DFT results

In3Ga2P2Sb3 (R3m), -1% uniaxial strain along [0001] by SevenNet-l3i5 (machine-learned potential) => lowest optical phonon at the zone centre (negative if imaginary) 25.90 cm⁻¹
CuNb₂Si₂ (Immm, #71) by HSE06 => bulk modulus 198 GPa
Pt3Al (I4/mcm) by WC => formation energy -0.74 eV per atom; vs measured: Pt3Al (P4/mbm): formation enthalpy -280 kJ/mol (quoted from the de Boer 1988 and Pretorius 1991 compilations)
VTiSiGe3 (C2) by PET-OMAD-S (machine-learned potential) => shear modulus (Hill average) 98.92 GPa, Young's modulus (Hill average) 238.4 GPa, Poisson's ratio (Hill average) 0.205, longitudinal speed of sound in a polycrystal 6.348 km/s, transverse speed of sound in a polycrystal 3.866 km/s, elastic Debye temperature 522.4 K